[DFT-r2SCAN] Mo6AlSn (space group Pm-3): atomic volume = 15.9 Å³/atom
[DFT-HSE06] hexagonal iridium monoboride (space group P63/mmc, No. 194): atomic volume = 10.3 Å³/atom
[PET-MAD-S 1.6 (machine-learned potential)] A-type Y2O3 (space group P-3m1), +1.6% biaxial strain in the (0001) plane: atomic volume = 13.8 Å³/atom; vs experimental value: unstrained Y2O3 (Ia-3): volume = 14.91 Å³/atom (diffraction)
[DFT-PBEsol] K2GeF2Cl4 (space group I4/mmm): atomic volume = 23.1 Å³/atom